Calculated properties

With HSE06 with independent particles, we obtain for rutile F2Mn (wavelength: 193) an α_HSE06(193 nm) of 1.77 per μm, an independent-particle optical dielectric constant from the HSE06 band structure of 2.18 and an Abbe value based on the HSE06 electronic structure of 71.9. When F2Mn (P42/mnm) is measured, the electronic permittivity is 2.25 (rutile, single crystal, along c, infrared reflectivity).

Calculations on MgZnO2 in Pna21 (wavelength: 193) with HSE06 with independent particles yield an α_HSE06(193 nm) of 17.56 per μm, an independent-particle optical dielectric constant from the HSE06 band structure of 3.00 and an Abbe value based on the HSE06 electronic structure of 31.2.

Calculations on calcium tin selenide (Ca3SnSe4) in R-3m, no. 166 (wavelength: 193) with HSE06 with independent particles yield an α_HSE06(193 nm) of 124.07 per μm and an independent-particle optical dielectric constant from the HSE06 band structure of 6.64.

With HSE06 with independent particles, we obtain for CrVO4-type TiPO4 in Cmcm (wavelength: 193) an α_HSE06(193 nm) of 27.99 per μm, an independent-particle optical dielectric constant from the HSE06 band structure of 3.20 and an Abbe value based on the HSE06 electronic structure of 37.2.